According to HSE06+D3, C<sub>7</sub>H<sub>3</sub>F<sub>2</sub>N in P2<sub>1</sub>/m, no. 11 (at 3 GPa) has a calculated minimum direct energy gap of 4.249 eV and a harmonic mean of the directional hole effective masses of 2.281 mₑ.
According to HLE17, Na<sub>9</sub>AsTe<sub>3</sub> in Pm-3m, no. 221 has a calculated minimum direct energy gap of 1.090 eV.
According to DFT-HSE06, Mg2ZrTiO6 in R3 (+2.4% biaxial strain in the (11-20) plane) has a calculated minimum direct energy gap of 5.166 eV.
At the GW (G0W0@PBEsol) level, InYAl2N4 in P3m1 (+3% biaxial strain in the (0001) plane) shows a calculated minimum direct energy gap of 2.204 eV.
At the DFT-HSE06 level, BaLaO6I in P312 (on the lattice of BaLuO6I) shows a calculated minimum direct energy gap of 4.074 eV and a harmonic mean of the directional hole effective masses of 1.351 mₑ.
At the revM11 level, SrMgSi in Pnma (+2% uniaxial strain along [100]) shows a calculated minimum direct energy gap of 4.382 eV.
At the DFT-PBEsol level, Ga8P7Sb in I-42m (+1.6% biaxial strain in the (001) plane, other dimensions held) shows a calculated minimum direct energy gap of 1.000 eV.
At the B3LYP level, monoclinic Cu<sub>2</sub>GeS<sub>3</sub> shows a calculated minimum direct energy gap of 1.673 eV. Experiment gives Cu2GeS3 (Cc) a band gap of 1.65 eV (powder, 295 K, quantum-efficiency edge).
According to DFT-HSE06, Y<sub>2</sub>CuAgSe<sub>4</sub> in Pm, no. 6 (biaxially strained by -2.4% in the (001) plane) has a calculated minimum direct energy gap of 2.342 eV.
At the TASK level, CsK<sub>2</sub>Cl<sub>3</sub> in P-3m1, no. 164 shows a calculated minimum direct energy gap of 8.376 eV.
According to DFT-HSE06, Ga3BP4 in I-42m has a calculated minimum direct energy gap of 1.958 eV.
At the DFT (LDA) level, NiAs-type MgTe in P6<sub>3</sub>/mmc, no. 194 (-1% uniaxial deformation along [1-100]) shows a calculated minimum direct energy gap of 2.032 eV. Experimentally, unstrained MgTe (zincblende, F-43m) has a band gap of 3.4 eV (direct, low temperature).
At the HSE06+D3 level, C<sub>4</sub>H<sub>6</sub>N<sub>2</sub>O<sub>2</sub>Ge in Pmmn, no. 59 shows a calculated minimum direct energy gap of 6.647 eV.
At the DFT-HSE06 level, ScGaN<sub>2</sub> in P3m1, no. 156 (at 6 GPa) shows a calculated minimum direct energy gap of 3.560 eV.
At the HSE06+D3 level, CO<sub>2</sub> in R-3c, no. 167 (at 3 GPa) shows a calculated minimum direct energy gap of 8.749 eV.
At the evGW0@r2SCAN level, La2Te2S in R-3m shows a calculated minimum direct energy gap of 2.423 eV.